Calculations on CoFe3 (P4/mmm, tetragonal) (-0.75% equibiaxial strain in (001)) with DFT-PBEsol yield a volume of 10.9 A^3/atom.
Calculations on LaRh3 (R-3m, rhombohedral) (under uniaxial strain of +2% in the [11-20] direction) with DFT-PBEsol yield a volume of 17.7 A^3/atom. Measurements on unstrained LaRh3 (R-3m) find a volume of 18.06 Å³/atom (diffraction).
Calculations on MgSn5O6 (Cm, monoclinic) (under uniaxial strain of +2.4% in the [010] direction) with CHGNet 0.3.0 (machine-learned potential) yield a volume of 20.1 A^3/atom.
Calculations on AgCu3Ni2Sn2 (Pmm2, orthorhombic) (under uniaxial strain of -0.75% in the [100] direction) with DFT-r2SCAN yield a volume of 14.3 A^3/atom.
Calculations on K4ZnP2 (R-3m, rhombohedral) with DFT-PBEsol yield a volume of 33.2 A^3/atom. Experiment gives it a volume of 34.53 Å³/atom (diffraction).
Calculations on Co2AgCu (P-6m2, hexagonal) with WC yield a volume of 12.5 A^3/atom.
Calculations on FePd (Pm-3m) with DFT-PBE (remark: not the ground state) yield a volume of 14.2 A^3/atom.
With PET-MAD-S 1.6+D3(BJ) (machine-learned potential), we obtain for CdMg3S3Te (P3m1, trigonal) (+1% equibiaxial strain in (0001)) a volume of 25.6 A^3/atom.